First-principles data

According to SevenNet-0 (machine-learned potential), Au1 Bi1 O8 Te2 (space group No. 3) (remark: doubtful: it relaxed to a cell whose proportions differ from the given one's by over 8%) has a volume of 14.5 Å^3/atom.
According to DFT (LDA), Ge4 S1 Se3 (space group No. 6) has a volume of 21.1 Å^3/atom.
At the optB88-vdW level, Hf2 O8 Si1 Ti1 (space group No. 119) (uniaxial strain ε = +1.2% along [110]) shows a volume of 11.5 Å^3/atom.
According to rigid-ion Morse (force field), MgZnO2 (space group R-3m) (R-3m order with 50% unlike pairs) has a volume of 9.3 Å^3/atom.
According to MACE-MPA-0 (machine-learned potential), As3 Cl1 I2 Sn6 (space group No. 12) (pressure: 1 GPa) has a volume of 29.5 Å^3/atom.
According to DFT-PBE, Cd5 Mg1 S3 Se3 (space group No. 156) has a volume of 27.4 Å^3/atom.
At the PET-OMAD-S (machine-learned potential) level, Hf3 N5 Ti2 (space group No. 166) (-1.5% (0001) biaxial strain) shows a volume of 10.4 Å^3/atom.
At the PBE+D3(BJ) level, As2 Cd1 Ga2 (space group No. 65) (pressure: 2 GPa) shows a volume of 19.8 Å^3/atom.
At the PET-OMat-S (machine-learned potential) level, zinc-blende SiGe (space group F-43m) shows a volume of 21.9 Å^3/atom.
Measurements on CrI2 (Cmc21) find a volume of 33.43 Å³/atom (diffraction). At the PBE+D3(BJ) level, CrI₂ (chromium(II) iodide) (space group No. 4) shows a volume of 31.4 Å^3/atom.
According to rigid-ion Morse (force field), Ge1 O6 Ti2 (space group No. 21) has a volume of 18.5 Å^3/atom.
At the DFT (LDA) level, Co1 Mg1 O2 (space group No. 166) shows a volume of 8.9 Å^3/atom.
At the DFT-PBE level, Cd4Fe2Se3Te3 (space group Pm) shows a volume of 30.4 Å^3/atom.
According to DFT-PBEsol, spinel germanium nitride has a volume of 10.0 Å^3/atom.
At the PBE+U level, K2 Na3 Ni1 O4 (space group No. 31) shows a volume of 16.4 Å^3/atom.
At the DFT-PBEsol level, Co3 Mo1 Ru3 Ti1 (space group No. 99) (pressure: 2 GPa) shows a volume of 12.4 Å^3/atom.
Measurements on unstrained Ti (P63/mmc) find a volume of 17.66 Å³/atom (diffraction). At the optB88-vdW level, Ti (space group Fm-3m) (-3% biaxial strain in the (110) plane) shows a volume of 16.7 Å^3/atom.
At the SevenNet-l3i5 (machine-learned potential) level, Ge3 Ru4 Si1 (space group No. 146) shows a volume of 14.4 Å^3/atom.
According to DFT-PBEsol, Hf2 O5 Sr2 Te1 (space group No. 97) (pressure: 4 GPa) has a volume of 15.9 Å^3/atom.
At the DFT-PBEsol level, Al1 N6 Sc4 Y1 (space group No. 99) (-1% (001) biaxial strain) shows a volume of 11.3 Å^3/atom.
According to CHGNet 0.3.0 (machine-learned potential), SrNiOTe (space group Cmcm) (remark: doubtful: it relaxed to a cell whose proportions differ from the given one's by over 8%) has a volume of 22.5 Å^3/atom.
At the DFT-PBEsol level, LiBiV2O7 (space group C2) (+1.6% uniaxial strain along [001]) shows a volume of 13.8 Å^3/atom.
At the DFT-PBEsol level, MgZn4O5 (space group P3m1) (-0.5% biaxial strain in the (0001) plane) shows a volume of 11.8 Å^3/atom.
According to DFT-PBEsol, O3 Pb1 Pd2 (space group No. 65) has a volume of 14.6 Å^3/atom.